Calculated properties

We ran DFT (r2SCAN) on Pd4PtSnP [P4/mmm] and found that its volume is 15.7 Å³/atom.

We ran DFT (r2SCAN) on Si: silicon with 2 B and 1 F added, and 1 Si removed, in charge state −1, structure dcbb18 and found that its energy from the start is -0.64 eV.

We ran hybrid DFT (HSE06) on KNa2CuO2 [I4/mmm] and found that its calculated least direct gap is 3.86 eV.

We ran DFT (r2SCAN) on MgPt2Sb [Fm-3m] and found that its net magnetic moment is 0.00 μB/atom.

When As2O3 [I-43d] is calculated with DFT (r2SCAN), the volume is 16.2 Å³/atom. Measurements on As2O3 (P21/c) find a volume of 16.34 Å³/atom (298 K, diffraction).

When Sr2Ca9O11 [C2/m] is calculated with DFT (r2SCAN), the volume is 14.4 Å³/atom.

We ran r2SCAN+rVV10 on Li2Ti4Os2Rh3(001) surface [I4/mmm] and found that its surface energy is 0.49 J/m2.

When WSeBr [R3m] is calculated with r2SCAN+rVV10, the calculated band gap is 0.95 eV.